DFT results

Compound & Space group & Case & experimental value & Method & Volume [Å³ per atom] \\
\hline
ordered PbZr$_{0.5}$Hf$_{0.5}$O$_{3}$ & P4mm & - & - & DFT-PBEsol & 14.2 \\
ordered Ge$_{0.2}$Si$_{0.8}$C & I$\bar{4}$ & - & - & PET-MAD-S 1.6 (machine-learned potential) & 10.7 \\
ZrMoN2 & R-3m & - & - & MACE-MPA-0 (machine-learned potential) & 11.3 \\
MgZnAl4O8 & F-43m & - & - & rigid-ion Morse (force field) & 9.4 \\
Zn$_{3}$Pb$_{2}$P$_{2}$O$_{2}$ & I4/mmm & - & - & PBE+D3(BJ) & 16.4 \\
MnP-type nickel germanide & - & +1% (001) biaxial strain & unstrained NiGe (Pnma): volume = 13.40 Å³/atom (diffraction) & PET-MAD-S 1.6 (machine-learned potential) & 13.4 \\
PbGaCu$_{6}$ & Pmm2 & uniaxial strain ∥ [100]: -2% & - & DFT-PBEsol & 13.6 \\
TiSn3O8 & Immm & - & - & DFT-PBEsol & 11.8 \\
L12 Pt$_{3}$In & - & - & volume = 15.86 Å³/atom (diffraction) & r²SCAN+rVV10 & 16.1 \\
AuPdTi$_{2}$ & Pmm2 & uniaxial strain ∥ [001]: +1.5% & - & LAK & 16.8 \\
Li2TiWO6 & R3 & at 9 GPa & - & PW91 & 10.0 \\
TaWN & P3m1 & - & - & DFT-PBE & 13.0 \\
LiNbO3-type zinc metagermanate & R3c & -1% (10$\bar{1}$0) biaxial strain & - & DFT-PBE & 9.8 \\
Mo3InTe3 & P63/m & - & - & PET-OMat-S (machine-learned potential) & 26.6 \\
boron nitride (BN) & P$\bar{6}$m2 & external pressure of 8 GPa & BN (F-43m) at ambient pressure: volume = 5.91 Å³/atom (diffraction) & rVV10 & 8.0 \\
TiSi2O6 & C222 & +1.5% biaxial strain in the (001) plane & - & DFT-PBEsol & 15.9 \\